According to PBEsol+DMFT, monoclinic Na2ScTiO4 (space group P2/m) has a long-time d-shell moment in the paramagnet (maximum over sites) of 0.912 Bohr magnetons and a maximum short-time (τ = 0) d-shell moment of 1.330 Bohr magnetons. According to r2SCAN meta-GGA, IrCu2Al4 (space group Cmmm) has a lattice parameter along the a axis of 6.084 angstrom, a length of lattice vector b of 8.087 angstrom, a unit cell dimension c of 4.078 angstrom, a density ρ of 7.073 g/cm3 and a mean distance to the closest neighbouring atom of 2.527 angstrom. According to PET-OMAD-S (machine-learned potential), hexagonal In2SnC (space group P6_3/mmc) has an elastic tensor component C44 of 17.22 GPa, a Hill-averaged Poisson ratio of 0.315, a longitudinal wave velocity of the polycrystalline aggregate of 3.767 km/s, a transverse acoustic velocity v_T in polycrystalline form of 1.957 km/s and a Debye temperature Θ_D from the average sound velocity of 241.2 K. At the PBEsol+D3(BJ) level, cubic Na9NTe3 (space group Pm-3m) shows a volume per atom of 23.9 Å3/atom. According to DFT (PBEsol), tetragonal ZrO2 (space group I4_1/amd) (constrained to the PbO2 lattice) has a theoretical bandgap of 3.37 eV. In the lab, unstrained ZrO2 (phase not stated) shows a band gap of 5.8 eV (indirect). According to r²SCAN+D3(BJ), C4H3BrN2 (space group P21/c) (at 6 GPa) has a volume per atom of 9.6 Å3/atom. Experimentally, C4H3BrN2 (P21/c) at ambient pressure has a volume of 12.61 Å³/atom (193 K, diffraction). At the r2SCAN meta-GGA level, orthorhombic Nb2TiTa5 (space group Imm2) shows a density ρ of 13.20 g/cm3, a mean distance to the closest neighbouring atom of 2.828 angstrom, a lattice parameter along the a axis of 3.306 angstrom, a length of lattice vector b of 4.642 angstrom, a unit cell dimension c of 18.67 angstrom and a mean distance d_avg of the 8 nearest atoms from the Ti site of 2.854 angstrom. At the r2SCAN meta-GGA level, rhombohedral Cd5Zn2S6Se (space group R3m) (-2% [0001] uniaxial strain) shows a theoretical bandgap of 1.64 eV.